Simulation summary

With revPBE+D3(BJ)+U, we obtain for LiCuO (I4/mmm, #139) a calculated electronic band gap of 1.78 eV.
With r2SCAN+D3(BJ), we obtain for CdZnSeTe (P3m1, #156) (+1.6% uniaxial strain along [11-20], other dimensions held) a calculated electronic band gap of 1.20 eV.
With DFT (PBEsol), we obtain for GeZn2PAs (P4mm) a calculated electronic band gap of 0.00 eV.
With DFT (PBEsol), we obtain for Li$_{2}$TaNbO$_{6}$ (C2/c, #15) a calculated electronic band gap of 3.78 eV.
Calculations on Cs3Cl2Br (Immm) (-3.6% uniaxial strain along [100], other dimensions held) with DFT (r2SCAN) yield a calculated electronic band gap of 5.16 eV.
Calculations on L10 CuNi (+1% uniaxial strain along [100]) with DFT (PBEsol) yield a calculated electronic band gap of 0.00 eV.
Calculations on Cu3AsS4 (Pmn21) (+1.5% biaxial strain in the (001) plane, other dimensions held) with DFT (PBEsol) yield a calculated electronic band gap of 0.00 eV. As measured, unstrained Cu3AsS4 (Pmn21) has a band gap of 1.24 eV.
With hybrid DFT (HSE06), we obtain for ScInGa2O6 (R3) (R3 order with 38% unlike pairs) a calculated electronic band gap of 4.52 eV.
With DFT (PBE), we obtain for Li$_{4}$Tl$_{2}$CTe (R$\bar{3}$m, #166) (on the lattice of Li4Tl2CSe) a calculated electronic band gap of 0.00 eV.
With HSE06@PBE, we obtain for Sn$_{2}$Ge$_{2}$SSe$_{3}$ (Pm, #6) (+3% biaxial strain in the (001) plane, other dimensions held) a calculated electronic band gap of 1.53 eV.
With WC, we obtain for SnSrHf2O6 (P4/mmm) a calculated electronic band gap of 2.96 eV.
Calculations on ordered GeS$_{0.5}$Te$_{0.5}$ (Cm, #8) with GLLB-SC yield a calculated electronic band gap of 0.68 eV.
Calculations on Hg$_{3}$S$_{2}$Te (C2, #5) (C2 order with 27% unlike pairs) with PBEsol0 yield a calculated electronic band gap of 1.82 eV.
Calculations on Pt2CuAl (P4/mmm) (+2.4% uniaxial strain along [001]) with DFT (PBE) yield a calculated electronic band gap of 0.00 eV.
With DFT (PBEsol), we obtain for BaSnP$_{2}$O$_{8}$ (C2/m, #12) (+2.4% uniaxial strain along [001]) a calculated electronic band gap of 3.90 eV. Experiment gives unstrained BaSnP2O8 (C2/m) an optical gap of 3.65 eV (UV absorption edge, UV-Vis absorption).
Calculations on 4H-SiC with HSEsol yield a calculated electronic band gap of 3.11 eV. Measurements on SiC (P63mc) find a band gap of 3.26 eV (4H, below 5 K).
Calculations on NaCl-type LaP (-2.4% biaxial strain in the (001) plane) with PBE0 yield a calculated electronic band gap of 0.00 eV.
Calculations on InGaN2 (Cm) (-0.5% uniaxial strain along [010]) with GLLB-SC yield a calculated electronic band gap of 1.03 eV. Experiment gives In0.5Ga0.5N (alloy, wurtzite, P63mc) a band gap of 1.75 eV (film, 295 K, optical absorption).
With AM05, we obtain for Cd$_{2}$Mg$_{2}$S$_{3}$Te (Pmmm, #47) (at 8 GPa) a calculated electronic band gap of 0.00 eV.
Calculations on CsKH$_{6}$SnO$_{6}$ (R3, #146) with DFT-LDA yield a calculated electronic band gap of 3.46 eV.
Calculations on an isolated sheet of ordered GeTe$_{0.5}$Se$_{0.5}$ with WC yield a calculated electronic band gap of 0.84 eV.
Calculations on FeVO4 (Cmcm) with r2SCAN0 (remark: not the ground state) yield a calculated electronic band gap of 4.09 eV. Experimentally, FeVO4 (P-1) has an optical gap of 2.1 eV.
With HSE06@PBE, we obtain for PbMg$_{5}$S$_{3}$Se$_{3}$ (Cm, #8) (at 4 GPa) a calculated electronic band gap of 2.79 eV.
With DFT (r2SCAN), we obtain for In2Ga2AlSb5 (R3m) (+1.5% biaxial strain in the (0001) plane, other dimensions held) a calculated electronic band gap of 0.00 eV.